Calculated properties

Crystal; Symmetry; measured; Theory; Remark; Result
Al2MnTi3; Cmmm; -; DFT (r2SCAN); -; "Curie temperature 243 K; mean field temperature 282 K; Curie Weiss temperature 282 K; magnon bandwidth 291 meV; spin wave stiffness 980 meV Å²; exchange stiffness 4.4 pJ/m"
Ba3Y2OsO9; P-3m1; -; DFT (r2SCAN); -; Curie temperature 95 K
AlCrV2O6; R3; -; DFT (r2SCAN); -; "Curie temperature 179 K; magnon bandwidth 114 meV; spin wave stiffness 577 meV Å²; exchange stiffness 2.4 pJ/m"
FeTi6S2; P-62m; -; DFT (r2SCAN); -; Curie temperature 178 K
RuFeCaSi2; I-4m2; -; DFT (r2SCAN); -; "Curie temperature 182 K; mean field temperature 202 K; Curie Weiss temperature 202 K; magnon bandwidth 65 meV"
europium selenide (EuSe); Pm-3m; "EuSe (Fm-3m): Curie-Weiss temperature 9 K (undoped, insulating); EuSe (phase not stated): Curie temperature 2.8 K (antiferromagnetic phase at higher temperature, up to 4.6 K)"; r2SCAN+U; -; "Curie temperature 19 K; mean field temperature 36 K; Curie Weiss temperature 36 K; magnon bandwidth 5.2 meV; spin wave stiffness 2.0 meV Å²; exchange stiffness 0.11 pJ/m"
TiCr7O12; P1; -; DFT (r2SCAN); -; "Curie temperature 206 K; mean field temperature 329 K; Curie Weiss temperature -164 K; magnon bandwidth 230 meV; spin wave stiffness 828 meV Å²; exchange stiffness 3.4 pJ/m"
Hg2LiCs3F9; P-3m1; -; DFT (r2SCAN); -; Curie temperature 105 K
Mg2EuH6; P4/mmm; -; r2SCAN+U; -; "Curie temperature 24 K; mean field temperature 50 K; Curie Weiss temperature 50 K; magnon bandwidth 5.8 meV"
ScZr2Ga2; P4/mbm; -; DFT (r2SCAN); -; "Curie temperature 72 K; spin wave stiffness 295 meV Å²; exchange stiffness 1.2 pJ/m"
RuMn5V4; P4/mmm; -; DFT (r2SCAN); may be wrong, to judge by measurements; "Curie temperature 2480 K; mean field temperature 3560 K; Curie Weiss temperature -5620 K; magnon bandwidth 874 meV; spin wave stiffness 4250 meV Å²; exchange stiffness 53 pJ/m"
EuCa3Br8; R-3m; -; r2SCAN+U; -; "Curie temperature 5.2 K; mean field temperature 11 K; Curie Weiss temperature 11 K; magnon bandwidth 1.2 meV"
Al2CuMn; P4/mmm; -; DFT (r2SCAN); -; Curie temperature 827 K
MoPt6Ga; P4/mmm; -; DFT (r2SCAN); -; "Curie temperature 205 K; magnon bandwidth 221 meV"
MoZr6Te2; P-62m; -; DFT (r2SCAN); -; "Curie temperature 32 K; mean field temperature 39 K; Curie Weiss temperature 39 K; magnon bandwidth 28 meV"
Ba3Rh2IrO9; R-3m; -; DFT (r2SCAN); -; "Curie temperature 36 K; spin wave stiffness 220 meV Å²; exchange stiffness 0.41 pJ/m"
Sr2RhTiO6; Fm-3m; -; DFT (r2SCAN); -; "Curie temperature 209 K; mean field temperature 309 K; Curie Weiss temperature 309 K; magnon bandwidth 225 meV"
ilmenite-type MnCoO3; -; Curie temperature 391 K; DFT (r2SCAN); -; "Curie temperature 351 K; mean field temperature 444 K; magnon bandwidth 104 meV"
Ag3F4; P63/m; -; DFT (r2SCAN); -; Curie temperature 90 K
InTi2Sc; Cmcm; -; DFT (r2SCAN); -; "Curie temperature 299 K; mean field temperature 507 K; Curie Weiss temperature 438 K; spin wave stiffness 134 meV Å²; exchange stiffness 2.5 pJ/m"
TaCo2Rh; P4/mmm; -; DFT (r2SCAN); -; Curie temperature 390 K
ZrRhLi4O6; C2; -; DFT (r2SCAN); -; Curie temperature 17 K
Ti2Rh3Sn2; R3m; -; DFT (r2SCAN); -; "Curie temperature 133 K; mean field temperature 145 K; Curie Weiss temperature 145 K; magnon bandwidth 85 meV; spin wave stiffness 848 meV Å²; exchange stiffness 2.8 pJ/m"
Mn3Hf3Ge2Si; P-62m; -; DFT (r2SCAN); -; "Curie temperature 623 K; mean field temperature 854 K; Curie Weiss temperature 854 K; magnon bandwidth 316 meV; spin wave stiffness 662 meV Å²; exchange stiffness 15 pJ/m"
ZnSc6Sb2; P-62m; -; DFT (r2SCAN); -; Curie temperature 602 K
MnNiAc2O6; C2/m; -; DFT (r2SCAN); -; "Curie temperature 282 K; mean field temperature 456 K; Curie Weiss temperature 400 K; magnon bandwidth 248 meV; spin wave stiffness 121 meV Å²; exchange stiffness 2.0 pJ/m"
VNb3Ra4O12; Im-3m; -; DFT (r2SCAN); -; "Curie temperature 242 K; mean field temperature 304 K; Curie Weiss temperature 304 K"
Y2Sc2CBi2; I4/mmm; -; DFT (r2SCAN); -; "Curie temperature 187 K; mean field temperature 238 K; Curie Weiss temperature 238 K; magnon bandwidth 437 meV"
In2RhEu; Cmcm; -; r2SCAN+U; -; "Curie temperature 29 K; mean field temperature 35 K; Curie Weiss temperature 35 K; magnon bandwidth 4.8 meV"
PtBiBa2O6; Fm-3m; -; DFT (r2SCAN); -; "Curie temperature 62 K; spin wave stiffness 361 meV Å²; exchange stiffness 0.51 pJ/m"
Cs2Co3RhF12; C2/m; -; DFT (r2SCAN); -; "Curie temperature 44 K; mean field temperature 78 K; Curie Weiss temperature -68 K; magnon bandwidth 21 meV; spin wave stiffness 111 meV Å²; exchange stiffness 0.50 pJ/m"
IrTiSr2O6; C2/m; -; DFT (r2SCAN); -; "Curie temperature 202 K; mean field temperature 310 K; Curie Weiss temperature 310 K; magnon bandwidth 236 meV"